Computed values

Within PBEsol, the (010) surface of IrCo2Al (Immm) (6.1 Å film) is found to have a mean nearest-neighbour distance of 2.431 Å, a vertical distance between the film's topmost and bottommost nuclei of 4.333 Å and a smallest interatomic separation of 2.383 Å.
A (110) slab of CuY (about 7 Å thick, with Zn for the outermost Y) was studied in PBE, where its work function equals 4.13 eV.
Within r2SCAN, cesium at a substitutional site (CsRb) in bcc elemental rubidium (1 in 32) is found to have a lattice constant a of 5.760 Å, an average distance from the impurity site to the 8 nearest atoms of 5.070 Å and a change in average atomic volume of 0.748 %.
Within PBEsol, the (010) surface of Ga3Al2P4As (Cm) (7.8 Å film) is found to have an ionization potential of 5.44 eV.
bromargyrite (silver monobromide) was studied in r2SCAN, where its lattice constant a equals 5.783 Å. Experimentally, it has a = 5.775 Å.
Within PET-OMAD-S (machine-learned potential), β-tritin tetranitride (P6<sub>3</sub>/m, #176) is found to have a volume of 16.6 Å³ per atom.
Within PET-OMat-S (machine-learned potential), orthorhombic AuCoSi<sub>2</sub> (Pmn2<sub>1</sub>, #31) is found to have a volume of 14.4 Å³ per atom.
A (10-10) slab of trigonal Al<sub>6</sub>As<sub>5</sub>P (P31m, #157) (18.1 Å film) was studied in LDA, where its CBM depth below vacuum equals 4.11 eV.
Within PBEsol, a (010) slab of orthorhombic H<sub>4</sub>LiN<sub>2</sub>Na (Fdd2, #43) (6.3 Å film) is found to have a vertical distance between the film's topmost and bottommost nuclei of 6.666 Å and a smallest interatomic separation of 1.030 Å.
The (110) surface of zinc-blende GaSb (F-43m) (6.6 Å film) was studied in HSE06, where its CBM depth below vacuum equals 4.25 eV. As measured, the (110) surface of GaSb (F-43m) has an electron affinity of 4.06 eV (single crystal, (110) face, photoelectric threshold minus gap).
The (11-20) surface of In2PAs (P3m1) (6.3 Å film) was studied in BLYP, where its CBM depth below vacuum equals 3.96 eV.
Within PBEsol, rock-salt SnSe (Fm-3m) is found to have a lattice constant a of 5.942 Å, a ρ of 6.259 g/cm³, a mean nearest-neighbour distance of 2.971 Å and a smallest interatomic separation of 2.971 Å. As measured, SnSe (Fm-3m) has a = 6.02 Å (cF8). As measured, SnSe (Pnma) has a density of 6.17 g/cm³ (273 K).
The (100) surface of HfTi5N6 (C2/m) (9.0 Å film) was studied in PBEsol, where its density of states N(E) averaged over approximately E<sub>F</sub> ± 0.2 eV equals 0.368 states/eV per atom.
Within rev-vdW-DF2, a (0001) slab of hexagonal Cd<sub>3</sub>Sc (P6<sub>3</sub>/mmc, #194) (7.2 Å film) (remark: doubtful) is found to have a density of states N(E) averaged over approximately E<sub>F</sub> ± 0.2 eV of 0.543 states/eV per atom.
A substitutional germanium impurity at the aluminum site (GeAl) (site 1 of 2) in defect chalcopyrite zinc aluminum selenide (1 in 10) was studied in WC, where its net magnetic moment of the simulation cell (spin only) equals 0.955 μ_B and its highest spin magnetic moment among all atomic sites equals 0.115 μ_B.
Within PBE, a (110) slab of zincblende cadmium(II) telluride (F-43m, #216) (7.0 Å film) is found to have an ionization potential of 5.29 eV. As measured, the (110) surface of CdTe (F-43m) has an ionisation energy of 5.8 eV ((110) face).
A neutral vacant boron site (VB) (site 3 of 7) in monoclinic AlB<sub>7</sub>N<sub>8</sub> (Cm, #8) (48-atom cell) was studied in PBE (remark: doubtful: the moment doesn't fit the electron count, so bands are partly filled on this k-mesh), where its net magnetic moment of the simulation cell (spin only) equals 1.851 μ_B and its highest spin magnetic moment among all atomic sites equals 0.438 μ_B.
Within PBEsol, a (001) slab of monoclinic Ga<sub>4</sub>Ni<sub>3</sub> (C2/m, #12) (4.6 Å film) is found to have a surface energy of 1.35 J/m^2.
Within PBEsol, a (100) slab of monoclinic Nb<sub>4</sub>Ru<sub>5</sub>Ta (C2/m, #12) (13.2 Å film) is found to have a calculated E<sub>gap</sub> of 0.00 eV.
Within PBE, a (001) slab of α-manganous sulfide (15.3 Å film) (remark: not the ground state) is found to have a density of states N(E) averaged over approximately E<sub>F</sub> ± 0.2 eV of 0.507 states/eV per atom, a spin polarization P close to the Fermi level of 8.33 % and a highest spin magnetic moment among all atomic sites of 4.115 μ_B.
A free-standing 2D crystal of molybdomenite (lead(II) selenite) (2 layers) was studied in r²SCAN+rVV10, where its CBM effective mass equals 1.39 mₑ.
Within MS2, ScInN2 (P4/mmm) is found to have a calculated E<sub>gap</sub> of 0.62 eV.
Within r²SCANh, a substitutional indium impurity at the silicon site (InSi) (site 5 of 7) in monoclinic C<sub>8</sub>Si<sub>7</sub>Sn (Cm, #8) (1 in 14) is found to have a calculated largest gap near E<sub>F</sub> of 2.376 eV and a calculated E<sub>gap</sub> (HOMO-LUMO) of 0.000 eV.
Within PBE, Bi3SbSn4O14 (R-3m) (remark: doubtful: the cell and its end members may not have kept one structure) is found to have an enthalpy of mixing ΔH<sub>mix</sub> from the Fd-3m end members Bi<sub>2</sub>Sn<sub>2</sub>O<sub>7</sub> and Sb<sub>2</sub>Sn<sub>2</sub>O<sub>7</sub> of -1.099 meV/atom.